First-principles data

HfSnSe2Te2 (C2/m, No. 12) by HSE06 -> density of electronic states g(E) within roughly 0.2 eV on either side of the Fermi level 0.330 states/eV per atom
TaMoCo3Al3 (Pmm2) by v2-sregTM -> net magnetic moment μ 0.38 μ_B/atom
NaLiPb2Cl6 (R3, No. 146) by LDA -> conduction-band effective mass 1.32 m_0
Sn5C4O (Immm, No. 71) by GGA-PBEsol -> ΔEf 0.71 eV/atom
Y3Pt2Ag3 (P-62m, No. 189) by LDA -> density of electronic states g(E) within roughly 0.2 eV on either side of the Fermi level 0.669 states/eV per atom
SbSe2 (Pa-3) by rev-vdW-DF2 -> ΔEf -0.02 eV/atom
SrVMnP2 (I-4m2, No. 119) by GGA-PBEsol (remark: doubtful) -> net magnetic moment μ 0.28 μ_B/atom
gahnite (ZnAl2O4), +3.6% equibiaxial strain in (111), other strain components zero by GLLB-SC -> harmonic mean of the directional hole effective masses 0.966 m_0
RaAs2O6 (P-31m) by HSE06 -> calculated bandgap 5.17 eV
MnAlGe (Pmmn, No. 59), magnetic moments in a 90° spiral by GGA-PBEsol -> a-axis lattice constant 3.873 Å, cell length b 3.862 Å, lattice constant c 5.798 Å, mass density 5.919 g/cm3, mean nearest-neighbour distance 2.504 Å [measured: MnAlGe (tetragonal, P4/nmm): density 5.65 g/cm³]
Sr8AuN4 (R-3m, No. 166) by GGA-PBEsol -> ΔEf -0.65 eV/atom
LaLuO3 (P3m1, No. 156) by mBJ -> harmonic mean of the directional hole effective masses 1.647 m_0
HfNb3In2 (P1), -3% biaxial strain in the (001) plane, other dimensions held by optB88-vdW -> density of electronic states g(E) within roughly 0.4 eV on either side of the Fermi level 0.740 states/eV per atom
Ba5Ga5Sn (P-6m2, No. 187), ε_biax = +3.6% in the (0001) plane by r2SCAN+D3(BJ) -> volume 31.6 Å³ per atom
BaRu2SiP (I4mm, No. 107), uniaxially strained by -2% along [001] by OFR2 -> density of electronic states g(E) within roughly 0.2 eV on either side of the Fermi level 0.406 states/eV per atom, elastic strain energy 1.514 meV/atom, tension-positive uniaxial stress -1.230 GPa
KAu2P (I-42d, No. 122), +1.5% equibiaxial strain in (001), other strain components zero by TPSS (remark: doubtful) -> calculated smallest valence-to-conduction band gap at the same k-point 1.010 eV
MnP-type IrSi (Pnma) by GGA-PBEsol -> volume 14.0 Å³ per atom [measured: volume 13.99 Å³/atom (diffraction)]
FePd5 (Cmmm, No. 65) by mBEEF -> density of electronic states g(E) within roughly 0.2 eV on either side of the Fermi level 0.694 states/eV per atom, DOS spin polarization near EF -55.69 %, maximum site-projected spin moment 3.531 μ_B
V2MoO8 (Cmm2, No. 35), uniaxially strained by -1.5% along [100] by GGA-PBEsol -> harmonic mean of the directional hole effective masses 1.995 m_0, elastic strain energy 1.884 meV/atom, tension-positive uniaxial stress -3.042 GPa
GeSe2 (P41212, No. 92) by GW (G0W0 from HSE06) -> calculated smallest valence-to-conduction band gap at the same k-point 3.021 eV [measured: GeSe2 (P21/c): band gap 2.5 eV (crystalline)]
HfSi3C4 (Amm2, No. 38) by MACE-MPA-0 (machine-learned potential) -> min. optical phonon freq. at Γ (imag. as negative) 95.04 cm-1
LaSr3Pd (I4mm, No. 107) by OFR2 (remark: doubtful: the average over energy may be far from the value at the Fermi level itself, and can even change the other way) -> density of electronic states g(E) within roughly 0.2 eV on either side of the Fermi level 1.070 states/eV per atom
Sc3VIr4 (R-3m, No. 166) by LDA -> net magnetic moment μ 0.20 μ_B/atom
In2W3O12 (Pbcn, No. 60) by r²SCAN -> ΔEf -2.17 eV/atom
WS2 (P-6m2, No. 187), pressurized to 0.5 GPa by HSE06+D3 -> a-axis lattice constant 3.139 Å, lattice constant c 19.16 Å, mass density 7.557 g/cm3, mean nearest-neighbour distance 2.390 Å, shortest bond length from W to its first coordination sphere 2.390 Å, maximum first-shell W–neighbour separation r_max 2.390 Å [measured: WS2 (tungstenite, hexagonal, P63/mmc) at ambient pressure: density 7.5 g/cm³ (283 K)]
Ba2SrI6 (P-62m, No. 189) by r²SCAN -> conduction-band effective mass 0.52 m_0
K6OSe2 (P-3m1, No. 164), strained +4.5% in shear between [1-100] and [0001] by HSE06 -> calculated bandgap 2.68 eV
Nb4TaC5 (I4/m, No. 87) by GGA-PBEsol -> volume 11.0 Å³ per atom
ZnPd2Ag (Fm-3m, No. 225), lattice fixed to that of MgPd2Ag by r²SCAN -> density of electronic states g(E) within roughly 0.2 eV on either side of the Fermi level 0.205 states/eV per atom, mean Fermi speed 9.077 10⁵ m/s
Hf5MoRu4 (P4/mmm, No. 123) by GGA-PBEsol (remark: without LO-TO splitting) -> maximum zone-center phonon frequency (no LO-TO splitting) 220 cm-1
Hg6S4SeTe (P3m1) by PET-OMat-S (machine-learned potential) -> volume 29.2 Å³ per atom
Y3Ga5O12 (Ia-3d) by SevenNet-0 (machine-learned potential) -> volume 12.0 Å³ per atom [measured: volume 11.55 Å³/atom (diffraction)]